Simulation summary

| Compound | Space group | Case | Theory | Remark | Result | expt. |
|---|---|---|---|---|---|---|
| BeZn3Se3Te | Pmm2 | - | HSE06 | - | calculated band gap 2.31 eV | - |
| PtPdS4 | P2_1/c | on the lattice of PtPdSe4 | r2SCAN+rVV10 | - | density of states within about 0.4 eV of the Fermi level 0.132 states/eV per atom | - |
| AgBi3S6 | P-1 | +1.6% uniaxial strain along [010], other dimensions held | optPBE-vdW | without LO-TO splitting | highest zone-center phonon 296 cm-1 | - |
| Sr2CdP2 | Cmc21 | - | PBEsol | without LO-TO splitting | highest zone-center phonon 265 cm-1 | - |
| Mg3Te2S | Cc | -0.75% biaxial strain in the (001) plane | r2SCAN | - | lowest optical phonon at the zone centre (negative if imaginary) 46.37 cm⁻¹; mean electronic relative permittivity 4.705; long-wavelength refractive index (mean over directions) 2.169 | - |
| AgAuBr4 | C2/c | - | r2SCAN+D3(BJ) | - | electron effective mass 0.81 m_e | - |
| ZnCoB | P4/nmm | - | HSE06 | - | density of states within about 0.2 eV of the Fermi level 0.149 states/eV per atom | - |
| MoVN | P3m1 | - | HSE06 | - | calculated band gap 0.00 eV | - |
| As2CuO4 | P4/ncc | - | SevenNet-0 (machine-learned potential) | not the ground state | lowest optical phonon at the zone centre (negative if imaginary) -58.53 cm⁻¹ | - |
| Mg2AsP7 | P1 | - | PBEsol | - | transverse speed of sound in a polycrystal 3.514 km/s; elastic Debye temperature 429.7 K | - |
| V4Au2CN | P-3m1 | - | r2SCAN+SOC | - | formation energy -0.63 eV/atom | - |
| CsRbLiInH6 | P3m1 | +1.6% biaxial strain in the (0001) plane, other dimensions held | LDA | - | calculated smallest direct gap 1.281 eV | - |
| LaRhNiGa2 | I-4m2 | - | HSE06 | - | lowest optical phonon at the zone centre (negative if imaginary) 108.8 cm⁻¹ | - |
| TaV2SiC4 | P3m1 | -1% biaxial strain in the (10-10) plane | PBEsol | without LO-TO splitting | highest zone-center phonon 752 cm-1 | - |
| Zn2SnSiAs4 | I-42m | +1.6% biaxial strain in the (001) plane | r2SCAN | without LO-TO splitting | highest zone-center phonon 396 cm-1 | - |
| In2Ti2O7 | C2/m | -2% biaxial strain in the (001) plane | MACE-MPA-0 (machine-learned potential) | without LO-TO splitting | highest zone-center phonon 837 cm-1 | - |
| Ca2ZnSn | P4/mmm | - | r2SCAN | - | density of states within about 0.2 eV of the Fermi level 0.340 states/eV per atom; mean Fermi velocity 7.669 10⁵ m/s | - |
| Li3PSe4 | P-43m | - | PET-OMAD-S (machine-learned potential) | - | longitudinal speed of sound in a polycrystal 2.244 km/s; transverse speed of sound in a polycrystal 1.065 km/s; elastic Debye temperature 114.7 K | - |
| V4NbGe4 | I4/m | - | PET-OMat-S (machine-learned potential) | without LO-TO splitting | highest zone-center phonon 278 cm-1 | - |
| Ca2Co3Au | R-3m | - | r2SCAN | - | lattice constant a 5.053 Å; lattice constant c 13.93 Å; density 7.339 g/cm³; mean distance to the nearest neighbour 2.717 Å; shortest distance from Co to its first shell of neighbours 2.527 Å; longest distance from Co to its first shell of neighbours 3.319 Å | - |
| Zn2GeO4 | I-42d | at 9 GPa | r2SCAN | - | static dielectric constant 11.7 | Zn2GeO4 (R-3) at ambient pressure: static permittivity = 7.02 (polycrystal, infrared dispersion analysis) |
| Ca2GaSn | Amm2 | - | MS-PBEl | doubtful: it includes the strain energy of another functional's geometry | formation energy -0.59 eV/atom | - |
| MgCd2ZnO4 | R3m | - | sX-LDA | - | calculated band gap 1.38 eV | - |
| MgLu2SiO6 | I4/m | - | PBEsol | - | calculated band gap 3.90 eV | - |